DFT results

Q: What does LAK give for hexagonal Pd2CuSn in P-6m2?
A: The DOS within ~0.2 eV of EF is 0.370 states/eV per atom and the avg. Fermi velocity vF is 6.854 10⁵ m/s.

Q: What does DFT (r2SCAN) give for BaSrZr2O6 in Cmmm?
A: The E_form is -3.6 eV atom⁻¹.

Task: estimate the DFT (PBEsol) result for Pb2GaNbO6 in P4/mmm.
Answer: C13 116.2 GPa, C33 270.7 GPa and C44 88.19 GPa

Measurements on Zr2CSn (P63/mmc) find a = 3.36, c = 14.6 Å and a density of 7.2 g/cm³ (theoretical density from lattice parameters).
Q: What does DFT (PBEsol) give for Zr2CSn MAX phase in P63/mmc?
A: The a is 3.338 Å, the c lattice constant is 14.58 Å, the density is 7.393 g cm⁻³ and the avg. NN distance rNN is 2.490 Å.

In the lab, CdAl2S4 (I-4) shows a band gap of 3.82 eV (single crystal, 295 K, transmittance and reflectance).
Q: What does DFT (PBEsol) give for defect chalcopyrite cadmium thioaluminate in I-4?
A: The computed Eg (direct) is 2.661 eV.

Task: estimate the DFT (PBEsol) result for orthorhombic GeSc2Te4 in Cmme.
Answer: total-energy difference E − E(ordered I-4m2) 7.850 meV per atom

Task: estimate the PBE+D3(BJ) result for tetragonal SnMgO2 in P4mm.
Answer: cell volume per atom 17 A^3/atom

Q: What does MACE-MPA-0 (machine-learned potential) give for InAl3O6 in R3 (+1% biaxial strain in the (0001) plane)?
A: The total energy per atom referenced to zero strain is 2.793 meV per atom and the mean biaxial stress (tension positive) is 4.537 GPa.

Q: What does DFT (PBEsol) give for monoclinic ordered Na0.5Li0.5GeTaO5 in C2 (at 2 GPa)?
A: The computed Eg (direct) is 3.430 eV.

Task: estimate the DFT (PBEsol) result for a nanosheet of TiSeTe (with the lattice vectors of MoSeTe).
Answer: DOS within ~0.2 eV of EF 0.829 states/eV per atom

Q: What does DFT (PBE) give for orthorhombic W3N8 in Cmmm?
A: The DOS within ~0.4 eV of EF is 0.771 states/eV per atom.

As measured, CoCO3 (R-3c) has a volume of 9.37 Å³/atom (diffraction).
Q: What does DFT (PBE) give for CoCO3 in R-3c (spins alternating (0001) planes)?
A: The cell volume per atom is 10 A^3/atom.

As measured, Ba3Mn2O8 (R-3m) has a = 5.711, c = 21.444 Å (rhombohedral (hexagonal setting), powder, 300 K, hexagonal setting, diffraction) and a density of 5.25 g/cm³.
Q: What does DFT (PBEsol) give for rhombohedral barium manganate(V) in R-3m?
A: The a is 5.659 Å, the c lattice constant is 21.25 Å, the density is 5.495 g cm⁻³ and the avg. NN distance rNN is 1.906 Å.

In experiments on TaN (P63/mmc), the volume is 9.89 Å³/atom (diffraction).
Task: estimate the DFT (PBEsol) result for TaN in P63/mmc.
Answer: cell volume per atom 11 A^3/atom

Task: estimate the HSE06@PBE result for a nanosheet of ordered BaSn0.5Ge0.5S2.
Answer: computed Eg (direct) 0.811 eV

Task: estimate the DFT (PBEsol) result for orthorhombic WRe in Cmmm (+1% isotropic strain within the (100) plane).
Answer: maximum first-shell bond length around tungsten 2.718 Å and perpendicular strain ε⊥ along the (100) normal -1.115 %